Formula	Space group	Case	Functional	Result	measured
Ga3Fe2	P-3m1, no. 164	-	PBEsol	volume 14.1 Å³ per atom	-
W2Ta2O11	R-3m, no. 166	-	r²SCAN+rVV10	shear modulus 26 GPa; Young's modulus 69 GPa	-
Ag2BaSiS4	I222, no. 23	-	G0W0 with spin-orbit coupling	computed band gap 2.16 eV	Ag2BaSiS4 (tetragonal, I-42m): band gap = 2.2 eV
η-manganese(II) nitride	-	-	r²SCAN+U	largest atomic moment 3.77 μB; magnetisation 0.00 T; size of the spin polarisation at Fermi level 0.00 %; lead of parallel spins over the best other order -249 meV per magnetic atom	ordered moment = 3.4 μB (for Mn, 11 K, neutron powder diffraction)
RuMnAs2	Pmc21, no. 26	-	r2SCAN	magnetic moment 0.74 μB per atom	-
AlZnTa	Amm2, no. 38	(100) slab	RPBE	adsorption energy of whole CO2 in RPBE -1.18 eV	-
Zn2HgS3	Cc, no. 9	-	HSE06	complexity factor of the holes in HSE06 1.8; hole mass in HSE06, in the lightest direction 0.56 mₑ; hole mass in HSE06, in the heaviest direction 1.29 mₑ; least vertical distance from the holes' band to the next, near its edge, in HSE06 0.02 eV; assured complexity factor of the holes in HSE06 1.8; assured density-of-states mass of the holes in HSE06 1.25 mₑ	-
CuInS2	Pna21	-	HSE06	magnetic moment 0.00 μB per atom	-